DFT results

Si3GePd2 (F222); DFT (PBE); formation energy from the elements: -0.01 eV per atom
rutile germanium dioxide (P42/mnm), strained +6.75% in shear between [100] and [001]; DFT (PBEsol); lowest optical phonon frequency at Γ (imaginary shown as negative): 147.0 cm-1; average high-frequency dielectric constant: 4.420; static refractive index n(0) averaged over directions: 2.102; vs experiment: unstrained GeO2 (P42/mnm): electronic permittivity 4.1 (in the basal plane); unstrained GeO2 (tetragonal, rutile, P42/mnm): refractive index 2.05
orthorhombic ZrGeTe4 (Cmc21), strained +2.25% in shear between [100] and [001]; r2SCAN+D3(BJ); E_strain: 1.039 meV atom⁻¹; shearing stress: 0.497 GPa
rhombohedral Ti2CN (R-3m); DFT-LDA; near-Fermi-level density of states (DOS, window half-width ≈ 0.2 eV): 0.340 states/eV per atom; mean magnitude of the group velocity on the Fermi surface: 5.868 10⁵ m/s
hexagonal indium monotelluride (P-6m2); DFT-LDA (remark: doubtful: the gap is so narrow that the bands may be crossed or inverted); calculated minimum direct energy gap: 0.132 eV; vs experiment: InTe (tetragonal TlSe-type, I4/mcm): band gap 0.4 eV (77 K, scanning tunnelling spectroscopy)
rhombohedral ordered Ga0.5Al0.5N (R-3m), at 12 GPa; DFT (PBEsol); unit-cell parameter a: 2.883 Å; c-axis length: 14.12 Å; crystallographic density D_x: 6.113 g/cm3; average distance from each atom to its closest neighbor: 2.025 Å; ⟨d_NN⟩ (Ga site, 6-fold coordination): 2.067 Å
wurtzite gallium arsenide (P63mc), +2.4% uniaxial deformation along [11-20]; DFT (PBE); volume per atom: 24.3 A^3/atom; vs experiment: unstrained GaAs (F-43m): volume 22.59 Å³/atom (diffraction)
tetragonal AgLi3H8N4 (I-4), (001) plane strained biaxially by +3%, remaining dimensions unchanged; AM05; calculated band gap E_g: 1.74 eV
monoclinic CSi7 (Pm), -3% uniaxial deformation along [100]; DFT (r2SCAN); calculated band gap E_g: 0.00 eV
HfZrO4 (I41/a); DFT (PBE) (remark: doubtful); hole effective mass (harmonic mean over directions): 1.298 m0
hexagonal ordered Si0.5Sn0.5 (P63mc), under biaxial strain of +1% in the (0001) plane; GFN1-xTB (tight binding); lowest optical phonon frequency at Γ (imaginary shown as negative): 25.99 cm-1
NaCl-type thulium phosphide; DFT (PBE) (remark: not the ground state); near-Fermi-level density of states (DOS, window half-width ≈ 0.2 eV): 5.872 states/eV per atom; mean magnitude of the group velocity on the Fermi surface: 0.649 10⁵ m/s; spin polarisation of the electronic states near the Fermi level: -91.82 %; largest local magnetic moment (spin contribution): 1.552 μB
α-cesium chloride (Pm-3m), (111) plane strained biaxially by +1%, remaining dimensions unchanged; DFT (PBEsol); calculated band gap E_g: 5.16 eV; vs experiment: unstrained CsCl (CsCl type, Pm-3m): band gap 8.3 eV (mostly low-temperature values)
rhombohedral MgPtAs2 (R3m); DFT (PBE); near-Fermi-level density of states (DOS, window half-width ≈ 0.2 eV): 0.589 states/eV per atom; mean magnitude of the group velocity on the Fermi surface: 4.540 10⁵ m/s
Fe3Ni (Pm-3m), on the lattice of Fe3Pd; DFT (r2SCAN); net magnetization: 2.36 μB/atom
zinc-blende CdTe (F-43m); PBEsol+D3(BJ); G_Hill: 12.84 GPa; E_Hill: 35.29 GPa; energy relative to wurtzite: -3.47 meV atom⁻¹; Poisson's ratio (Voigt–Reuss–Hill average): 0.375; speed of sound (longitudinal, polycrystalline): 3.268 km s⁻¹; vs experiment: shear modulus 13.9 GPa (polycrystal), Young's modulus 37 GPa (zincblende), Poisson's ratio 0.41 (zincblende), longitudinal speed of sound 3.08 km/s
monoclinic In2Sb2SeTe5 (Pm); PBE+D3(BJ); formation energy from the elements: -0.22 eV per atom
anti-Ruddlesden-Popper Sr4Sb2O (I4/mmm); HSE06@PBE; calculated band gap E_g: 1.69 eV
trigonal GeSi5C6 (P3m1); DFT (PBEsol); calculated minimum direct energy gap: 3.003 eV
cubic Ba3WS6 (Fm-3m); DFT (PBEsol); formation energy from the elements: -1.27 eV per atom
cubic Ge5C3 (P-43m); PET-MAD-S 1.6 (machine-learned potential) (remark: without LO-TO splitting); ω_max(Γ): 609 cm-1
orthorhombic cesium lead bromide (Pnma); DFT (PBEsol); calculated minimum direct energy gap: 2.850 eV
InAl3O6 (R3), -1.2% biaxial strain in the (0001) plane; MACE-MPA-0 (machine-learned potential); E_strain: 4.100 meV atom⁻¹; half-trace of the in-plane stress tensor (compression negative): -5.827 GPa
tetragonal Bi2TiAlO6 (P4/mmm), at 6 GPa; DFT (PBE); volume per atom: 11.4 A^3/atom